Within LAK, TaVSe5 (Pm) (remark: doubtful: it includes the strain energy of another functional's geometry) is found to have a formation energy of -0.4 eV/atom.

spinel cadmium aluminate was studied in RPBE, where its formation energy equals -2.3 eV/atom. Experiment gives it a formation enthalpy of -1917 kJ/mol (298 K, Kubaschewski's thermochemical tables).

ordered Na0.5Li0.5CoO2 (Pmm2) (under uniaxial strain of -2.4% in the [001] direction) was studied in DFT (PBEsol), where its unit-cell parameter a equals 2.847 Å, its b-axis length equals 3.911 Å, its lattice constant c equals 6.676 Å, its mass per unit volume equals 4.730 g/cm3, its avg. NN distance rNN equals 1.929 Å and its shortest Na–neighbor distance in the first coordination shell equals 2.128 Å.

NaLiTa2O6 (R32) was studied in DFT (PBEsol) (remark: doubtful), where its electron effective mass m* equals 0.59 m_0.

Within PET-OMAD-S (machine-learned potential), CTaW2 (R-3m) is found to have a V/N of 14 Å³/atom.

Within PBE+D3(BJ), AuGaSSe (Cm) ((001) plane strained biaxially by -0.5%) is found to have a computed Eg of 0.0 eV.

Within PBE+U, potassium hexafluorovanadate(V) (P42/mcm) is found to have a magnetic moment per atom of 0.0 μ_B/atom.

Within PET-OMAD-S (machine-learned potential), Sc5AlN6 (scandium aluminum nitride) (C2/m) (+1.6% (001) biaxial strain, out-of-plane dimension fixed) is found to have a strain energy per atom of 8.099 meV/atom and a mean in-plane stress σ∥ (positive = tensile) of 7.276 GPa.

ordered Mg0.5Zn0.5Se (P3m1) was studied in DFT-LDA, where its computed Eg equals 1.5 eV.

SeBr (Aea2) (at 2 GPa) was studied in DFT-LDA, where its harmonic mean of the directional hole effective masses equals 0.442 m_0.

ordered Mg0.375Cd0.625O (Pm) was studied in SevenNet-0 (machine-learned potential), where its V/N equals 15 Å³/atom.

Within MACE-MPA-0 (machine-learned potential), Sc3RuC4 (scandium ruthenium carbide) (Immm) is found to have a V/N of 11 Å³/atom. Measurements on it find a volume of 11.51 Å³/atom (293 K, diffraction).

ordered Ge0.25Si0.75O2 (P-4) ((001) plane strained biaxially by +1.5%) was studied in rigid-ion Morse (force field) (remark: doubtful), where its V/N equals 18 Å³/atom.

face-centered cubic cobalt (ε = +1.5% along [111], all other strain components zero) was studied in SevenNet-l3i5 (machine-learned potential), where its strain energy per atom equals 2.028 meV/atom and its axial stress under uniaxial loading (tensile positive) equals 4.056 GPa.

Within DFT (PBE), Fe3GeS4O (P-6m2) (on the lattice of V3GeS4O) is found to have an avg. NN distance rNN of 2.229 Å and a mean distance between the iron site and the 5 closest atoms of 2.474 Å.

Within DFT (PBE), Cu2CoSnS4 (C2) is found to have a computed Eg of 0.2 eV.